* FeAl in Pm3̄m, no. 221, +2% [001] uniaxial strain: DFT-r2SCAN computed band gap 0.00 eV [expt.: unstrained FeAl (Pm-3m): band gap = 0 eV (metallic, no gap)]